Computed values

r²SCAN+D3(BJ) predicts that nitrogen(IV) oxide (NO$_{2}$) in P2$_{1}$/c, monoclinic has an atomic volume of 12.2 Å3/atom. When it is measured, the volume is 13.54 Å³/atom (228 K, diffraction).
SevenNet-0 (machine-learned potential) predicts that fergusonite-type europium tantalate has an atomic volume of 13.3 Å3/atom.
HSE06+D3 predicts that C$_{2}$H$_{6}$Hg in P2$_{1}$/c, monoclinic (at a pressure of 1 GPa) has an atomic volume of 10.2 Å3/atom.
PET-OMAD-S (machine-learned potential) gives Cu$_{7}$In in Fm-3m, cubic a lowest zone-center optical phonon frequency (negative if imaginary) of 81.74 cm⁻¹.
HSE06 hybrid DFT predicts that titanium monosilicide (TiSi) in Pm-3m, cubic has a theoretical bandgap energy of 0.00 eV. As measured, TiSi (Pnma) has a band gap of 0 eV (metallic, no gap).
PBEsol+DMFT gives Pd$_{5}$GaP in P4/mmm, tetragonal a long-time d-shell moment in the paramagnet (maximum over sites) of 0.009 μ_B, a largest equal-time local magnetic moment of any d shell of 0.753 μ_B and a mass enhancement factor of 1.033.
GGA-PBEsol gives L10 RhMn in P4/mmm, tetragonal an atomic volume of 12.6 Å3/atom. When it is measured, the volume is 13.75 Å³/atom (diffraction).
GGA-PBEsol predicts that EuCu$_{2}$Si$_{2}$ in I4/mmm, tetragonal (at a pressure of 4 GPa) has a unit cell dimension a of 3.972 Å, a lattice parameter c of 9.744 Å, a crystallographic density D$_{x}$ of 7.241 g/cc, a mean NN distance of 2.487 Å, a shortest center-to-vertex distance in the Cu coordination polyhedron of 2.355 Å and a longest center-to-vertex distance in the Cu coordination polyhedron of 2.355 Å. As measured, EuCu2Si2 (ThCr2Si2 type, I4/mmm) at ambient pressure has a = 4.055, c = 9.918 Å (powder, 300 K, X-ray diffraction).
r²SCAN+rVV10 predicts that alpha-carbon monoxide in P2$_{1}$3, cubic has an atomic volume of 19.2 Å3/atom.
GGA-PBEsol gives Ir$_{3}$CuAl$_{3}$ in R3m, rhombohedral (-3.6% biaxial (10-10) strain at constant perpendicular cell length) a density of states within about 0.2 eV of the Fermi energy of 0.564 states/eV per atom, a strain energy of 61.99 meV atom⁻¹ and an avg. in-plane stress (+ = tension) of -21.72 GPa.
r2SCAN meta-GGA gives WNi2Si3 in Pmc21 (+0.75% biaxial strain in the (100) plane) a theoretical bandgap energy of 0.00 eV.
OFR2 gives VPd$_{5}$Te in P4/mmm, tetragonal (+1.5% uniaxial strain parallel to [001]) a net spin moment of 0.00 μB per atom.
r2SCAN meta-GGA predicts that Al3NAs2 in P3m1 (on the lattice of Ga3NAs2) has a mean NN distance of 2.191 Å and an average first-shell bond length around the Al site of 2.287 Å.
SOGGA gives V$_{3}$Al in Cmcm, orthorhombic a formation energy per atom of -0.14 eV/atom.
GGA-PBEsol predicts that HfTi$_{2}$Cu$_{4}$Si$_{4}$ in Imm2, orthorhombic (ε$_{biax}$ = +0.5% in the (010) plane) has a density of states within about 0.4 eV of the Fermi energy of 0.509 states/eV per atom, a strain energy of 0.357 meV atom⁻¹ and an avg. in-plane stress (+ = tension) of 1.432 GPa.
GGA-PBEsol predicts that triclinic WO3 in P-1 has a unit cell dimension a of 7.492 Å, a lattice constant b of 7.600 Å, a lattice parameter c of 7.704 Å, a crystallographic density D$_{x}$ of 7.021 g/cc and a mean NN distance of 1.809 Å. As measured, WO3 (P-1) has a = 7.309, b = 7.522, c = 7.678 Å (diffraction, on the paper's own axes) and a density of 7.16 g/cm³ (triclinic).
DFT-LDA gives IrNiCu2Ag3 in Cm (remark: doubtful: it includes the strain energy of another functional's geometry) a formation energy per atom of 0.30 eV/atom.
GGA-PBEsol gives Cd4ZnSTe4 in R3m an atomic volume of 30.9 Å3/atom.
r2SCAN meta-GGA predicts that Cd$_{3}$Zn$_{2}$Te$_{5}$ in Cm, monoclinic (+1.6% biaxial (100) strain at constant perpendicular cell length) has an avg. in-plane stress (+ = tension) of 1.489 GPa.
r2SCAN meta-GGA predicts that W$_{2}$HfVN$_{4}$ in R3m, rhombohedral has a density of states within about 0.2 eV of the Fermi energy of 0.251 states/eV per atom, a spin polarisation of the electronic states near the Fermi level of -19.69 % and a maximum site-projected spin moment of 1.346 μ_B.
PET-MAD-S 1.6 (machine-learned potential) predicts that Lu$_{5}$CuSe$_{6}$S$_{2}$ in R3m, rhombohedral has a lowest zone-center optical phonon frequency (negative if imaginary) of 46.13 cm⁻¹.
r2SCAN meta-GGA predicts that La$_{2}$Rh$_{4}$FeSb$_{3}$ in P-4m2, tetragonal (using the La$_{2}$Rh$_{4}$FeAs$_{3}$ cell parameters) has a net spin moment of 0.30 μB per atom.
GGA-PBEsol predicts that Co$_{4}$Rh$_{5}$Zn in P4/mmm, tetragonal (+1% uniaxial strain parallel to [100]) has a net spin moment of 0.77 μB per atom.
r²SCAN+D3(BJ)-ATM gives C$_{10}$H$_{5}$ClO$_{3}$ in P-1, triclinic (at a pressure of 2 GPa) an atomic volume of 9.7 Å3/atom. When C10H5ClO3 (P-1) at ambient pressure is measured, the volume is 10.95 Å³/atom (100 K, diffraction).
r2SCAN meta-GGA gives Sr$_{3}$Zn$_{2}$Sn$_{2}$ in Immm, orthorhombic a unit cell dimension a of 4.601 Å, a lattice constant b of 4.888 Å, a lattice parameter c of 19.31 Å, a crystallographic density D$_{x}$ of 4.827 g/cc, a mean NN distance of 2.939 Å and a shortest center-to-vertex distance in the Zn coordination polyhedron of 2.472 Å.
GGA-PBEsol predicts that AuPbTeF in P4/nmm, tetragonal has an arithmetic mean of the Voigt and Reuss shear moduli of 22.18 GPa, a Young's modulus (Voigt–Reuss–Hill average) of 59.81 GPa, an elastic stiffness c11 of 105.5 GPa, an elastic stiffness c12 of 50.57 GPa and an elastic stiffness c13 of 55.24 GPa.
MS-PBEl gives Li2HPSe4 in P1 (remark: doubtful: it includes the strain energy of another functional's geometry) a formation energy per atom of -0.51 eV/atom.
MACE-MPA-0 (machine-learned potential) gives HfWCSi in R3m a formation energy per atom of -0.35 eV/atom.
DFT-LDA predicts that MnFe$_{2}$Al$_{3}$ in Cmmm, orthorhombic (at a pressure of 2 GPa) has a theoretical bandgap energy of 0.00 eV.
PET-OMat-S (machine-learned potential) predicts that Ir$_{5}$CoAl$_{4}$ in P4/mmm, tetragonal has an atomic volume of 13.6 Å3/atom.
SevenNet-l3i5 (machine-learned potential) gives HfTi2Se6 in C2/m a bulk modulus B$_{0}$ of 52 GPa.
GGA-PBEsol gives Sc$_{5}$BSn$_{3}$ in P6$_{3}$/mcm, hexagonal a density of states within about 0.4 eV of the Fermi energy of 0.772 states/eV per atom.